Crystal, Space group, System, Theory, Remark, Result, expt.
orthorhombic RhPtO4 (rhodium platinum oxide), "Cmmm, No. 65", "neutral antisite Rh on the Pt sublattice, 24-atom host supercell", DFT (PBE), -, density of states within about 0.4 eV of the Fermi level 0.563 states/eV per atom, -
trigonal C3MoSi2, "P3m1, No. 156", -, r2SCAN meta-GGA, -, density of states within about 0.4 eV of the Fermi level 0.260 states/eV per atom, -
tetragonal SrCaRu2O6 (strontium calcium ruthenium oxide), "I-42m, No. 121", -, DFT (PBE), -, density of states within about 0.4 eV of the Fermi level 0.535 states/eV per atom; spin polarisation near the Fermi level -25.04 %; largest spin moment on one atom 0.900 μB, -
CuSn3O4, P4mm, "Li substituting for Cu, 1 in 4", rev-vdW-DF2, -, density of states within about 0.4 eV of the Fermi level 0.195 states/eV per atom, -
orthorhombic Ta2NbGe6 (tantalum niobium germanide), "C222, No. 21", "W at the Ta position, 1 out of 8", DFT-LDA, -, density of states within about 0.4 eV of the Fermi level 0.353 states/eV per atom, -
trigonal CSi5, "P3m1, No. 156", "neutral vacant Si site (site 1 of 5), 24-atom host supercell", DFT (PBEsol), doubtful, density of states within about 0.4 eV of the Fermi level 0.243 states/eV per atom, -
TaWN2, Pmm2, "C substituting for N (next to 4 Ta and 2 W), 1 in 16", rSCAN, -, density of states within about 0.4 eV of the Fermi level 0.347 states/eV per atom, -
PdPb2, I4/mcm, "Pt substituting for Pd, 1 in 8", DFT (PBE), -, density of states within about 0.4 eV of the Fermi level 0.478 states/eV per atom, -
trigonal Nb2O3Se, "P3m1, No. 156", -, PBE+D3(BJ), -, density of states within about 0.4 eV of the Fermi level 0.696 states/eV per atom, -
monoclinic WPtTe4 (tungsten platinum telluride), "P2_1/m, No. 11", -, DFT (PBE), -, density of states within about 0.4 eV of the Fermi level 0.422 states/eV per atom, -
trigonal Ti-Ni-Cu-Al compound Ti2Ni2Cu2Al9, "P3m1, No. 156", -, r2SCAN meta-GGA, -, density of states within about 0.4 eV of the Fermi level 0.446 states/eV per atom, -
tetragonal LaPd2Sb2 (lanthanum palladium antimonide), "P4/nmm, No. 129", -, WC, -, density of states within about 0.4 eV of the Fermi level 0.399 states/eV per atom, -
monoclinic PtPdSi2 (platinum palladium silicide), "P2_1/m, No. 11", "neutral antisite Pt on the Pd sublattice, 32-atom host supercell", SCAN, -, density of states within about 0.4 eV of the Fermi level 0.256 states/eV per atom, -
monoclinic Be-Cu-Al compound Be4CuAl, "Cm, No. 8", -4.5% biaxial strain in the (110) plane, DFT (PBE), -, density of states within about 0.4 eV of the Fermi level 0.150 states/eV per atom, -
trigonal AlAs3BIn, "P3m1, No. 156", "neutral antisite As on the In sublattice, 24-atom host supercell", DFT (PBE), -, density of states within about 0.4 eV of the Fermi level 0.137 states/eV per atom, -
1T-Se2Ti, "P-3m1, No. 164", "neutral F interstitial, 27-atom host supercell", DFT-LDA, -, density of states within about 0.4 eV of the Fermi level 0.298 states/eV per atom, -
tetragonal V5S4 (vanadium sulfide), "I4/m, No. 87", "N at the S position, 1 out of 12", r2SCAN meta-GGA, -, density of states within about 0.4 eV of the Fermi level 0.599 states/eV per atom, -
monoclinic GeSiW, "Cm, No. 8", "As at the Si position (next to 5 Ge and 5 W), 1 out of 12", DFT (PBEsol), -, density of states within about 0.4 eV of the Fermi level 0.216 states/eV per atom, -
hexagonal ScTe (scandium telluride), "P6_3/mmc, No. 194", -, DFT-LDA, -, density of states within about 0.4 eV of the Fermi level 0.548 states/eV per atom, -
tetragonal CsCu4As3 (cesium copper arsenide), "P4/mmm, No. 123", "Se at the As position (8-fold site), 1 out of 12", DFT-LDA, -, density of states within about 0.4 eV of the Fermi level 0.523 states/eV per atom, -
monoclinic Se4TaTe4V, "P2, No. 3", -, DFT (PBE), -, density of states within about 0.4 eV of the Fermi level 0.339 states/eV per atom; spin polarisation near the Fermi level 5.78 %; largest spin moment on one atom 0.493 μB; energy of mixing from TaVTe8 and TaVSe8 in the P422 structure -7.841 meV/atom, -
hexagonal Ir-Rh-Cu compound IrRhCu6, "P-6m2, No. 187", "neutral antisite Ir on the Cu sublattice (site 1 of 2), 24-atom host supercell", r2SCAN+rVV10, -, density of states within about 0.4 eV of the Fermi level 0.814 states/eV per atom, -
monoclinic Ga3AlIn2Sb6 (gallium aluminum indium antimonide), "Cm, No. 8", -, DFT (PBEsol), "doubtful: the cells may differ in a second way, such as a distortion that only some of them made, so their differences needn't come from the stated change", density of states within about 0.4 eV of the Fermi level 0.410 states/eV per atom, -
NiAs-type CrSb, P63/mmc, "(11-20) surface, 8.0 Å film", DFT (PBE), -, density of states within about 0.4 eV of the Fermi level 0.618 states/eV per atom; spin polarisation near the Fermi level 42.51 %; largest spin moment on one atom 3.311 μB, -
orthorhombic TiTaMo2Si8 (titanium tantalum molybdenum silicide), "C222, No. 21", "neutral H interstitial, 24-atom host supercell", WC, -, density of states within about 0.4 eV of the Fermi level 0.363 states/eV per atom, -
hexagonal Mn-Bi compound MnBi, "P6_3/mmc, No. 194", -, DFT (PBE), -, density of states within about 0.4 eV of the Fermi level 0.530 states/eV per atom; spin polarisation near the Fermi level -6.98 %; largest spin moment on one atom 3.414 μB, "ordered moment 4.18 μB (for Mn, 10 K, neutron powder diffraction)"
hexagonal Ni-Al compound Ni2Al5, "P6_3/mmc, No. 194", "Fe at the Ni position (9-fold site), 1 out of 8", DFT-LDA, -, density of states within about 0.4 eV of the Fermi level 0.345 states/eV per atom, -
monoclinic HfS2Se2Sn, "P2/m, No. 10", "neutral vacant S site, +0.5% biaxial strain in the (100) plane, 24-atom supercell", PBE+D3(BJ), -, density of states within about 0.4 eV of the Fermi level 0.173 states/eV per atom, -
cubic BaTaO3 (barium tantalum oxide), "Pm-3m, No. 221", -, DFT (PBEsol), -, density of states within about 0.4 eV of the Fermi level 0.226 states/eV per atom, -
tetragonal O4SiW, "P-4m2, No. 115", -, rev-vdW-DF2, -, density of states within about 0.4 eV of the Fermi level 0.412 states/eV per atom, -
trigonal Ta-Ag-Cu compound Ta2AgCu3, "P3m1, No. 156", "W at the Ta position (next to 3 Ag, 3 Cu and 6 Ta), dopant: W, 25%", r2SCAN meta-GGA, -, density of states within about 0.4 eV of the Fermi level 0.538 states/eV per atom, -
monoclinic Pt-Ni compound Pt4Ni3, "Cm, No. 8", -, r2SCAN meta-GGA, -, density of states within about 0.4 eV of the Fermi level 0.882 states/eV per atom; spin polarisation near the Fermi level -39.80 %; largest spin moment on one atom 1.001 μB, -